According to r2SCAN, CoCuAl2 [Fm-3m] has a density of states within about 0.2 eV of the Fermi level of 0.510 states/eV per atom, a mean Fermi velocity of 5.573 10⁵ m/s, a shear modulus (Hill average) of 74.96 GPa, a Young's modulus (Hill average) of 195.3 GPa, an elastic constant C11 of 210.1 GPa and an elastic constant C12 of 142.8 GPa.
According to PBE+D4, cubic perovskite CsHgF3 has a volume of 20.3 Å³ per atom. Measurements on it find a volume of 19.09 Å³/atom (diffraction).
At the LDA level, BaTaO3 [Pm-3m] (+2% equibiaxial strain in (111)) shows a volume of 13.5 Å³ per atom.
At the PBEsol level, rock-salt YSb [Fm-3m] shows a lattice constant a of 6.118 Å, a density of 6.110 g/cm³, a mean distance to the nearest neighbour of 3.059 Å, a shortest distance from Y to its first shell of neighbours of 3.059 Å and a longest distance from Y to its first shell of neighbours of 3.059 Å. Measurements on it find a = 6.163 Å (rock salt, powder XRD refinement) and a density of 5.97 g/cm³ (298 K).
At the PBEsol level, ordered WGe0.5Si1.5 [Amm2] (+1.6% equibiaxial strain in (001)) (remark: doubtful) shows a density of states within about 0.2 eV of the Fermi level of 0.109 states/eV per atom.
At the PBEsol level, SbGa2AlN4 [P-42m] shows a density of 5.581 g/cm³, a mean distance to the nearest neighbour of 1.978 Å, a lattice constant a of 4.695 Å, a lattice constant c of 4.646 Å and a mean distance from the Sb site to its 4 nearest neighbours of 2.215 Å.
At the MACE-MPA-0 (machine-learned potential) level, VW [Cmmm] (ε_biax = +2% in the (001) plane, all other strains zero) shows an energy relative to the unstrained cell of 23.48 meV/atom and a mean in-plane stress, positive in tension of 11.94 GPa.
According to PBE, ordered In0.25Al0.75Sb [Pm] has a mean distance from the Al site to its 4 nearest neighbours of 2.710 Å.
At the PBE0@PBE level, MgCdZn2O4 [Amm2] (+2.25% shear strain between [001] and [010]) shows a calculated band gap of 3.05 eV.
At the PBE level, Li2Ti3NbO8 [R-3m] shows a formation energy of -2.74 eV per atom.
According to PBEsol, rock-salt tantalum carbide [Fm-3m] (ε_biax = +2.25% in the (110) plane, all other strains zero) (remark: doubtful) has an energy relative to the unstrained cell of 26.37 meV/atom.
At the PBEsol level, BaTiO2S [P4/mmm] shows a hole mass (harmonic mean over directions) of 0.575 m_e.
At the PET-MAD-S 1.6 (machine-learned potential) level, chalcopyrite copper indium sulfide shows a volume of 21.2 Å³ per atom. In experiments on it, the volume is 21.04 Å³/atom (diffraction).
At the PBE level, yttrium monotelluride (YTe) [F-43m] shows a bulk modulus of 40 GPa. In experiments on YTe (phase not stated), the bulk modulus is 67 GPa.
At the MACE-MPA-0+D3(BJ) (machine-learned potential) level, Sc3GaAlN5 [I4mm] shows a bulk modulus of 211 GPa.
At the PBE level, cubic perovskite lanthanum aluminate shows a formation energy of -3.31 eV per atom. Experimentally, La2Al2O6 (R-3c) has a formation enthalpy of -3588 kJ/mol (298 K).
At the r2SCAN level, K2Co3TiF12 [R-3m] shows a net magnetic moment of 0.50 μB per atom.
According to PBEsol, CoAg2Cu [Pmm2] (ε_biax = +3% in the (001) plane, all other strains zero) has a mean distance to the nearest neighbour of 2.659 Å, a shortest distance from Co to its first shell of neighbours of 2.666 Å and a longest distance from Co to its first shell of neighbours of 2.798 Å.
At the PBEsol level, Y2PF3 [Cmmm] shows a shear modulus (Hill average) of 24.50 GPa, a Young's modulus (Hill average) of 65.49 GPa, a Poisson's ratio (Hill average) of 0.337, a longitudinal speed of sound in a polycrystal of 5.617 km/s and a transverse speed of sound in a polycrystal of 2.788 km/s.
At the r2SCAN level, La2SiGeO7 [Cm] shows a mean distance from the La site to its 6 nearest neighbours of 2.425 Å.
At the PBE+D3(BJ) level, WMoS2Se2 [P-6m2] (-3% equibiaxial strain in (0001)) shows a volume of 17.6 Å³ per atom.
According to HSEsol, LiBiTiSnO6 [R3] (+2.25% uniaxial strain along [11-20]) has a calculated band gap of 3.53 eV.
According to r2SCAN, ordered Mg0.75Zn0.25O [Pm-3m] (external pressure of 20 GPa) (remark: without LO-TO splitting) has a highest zone-center phonon frequency of 608 cm⁻¹.
According to PBEsol, SrNi2As2 [I4/mmm] has a resistivity times mean free path, ρλ (along c) of 11.16 10⁻¹⁶ Ω m².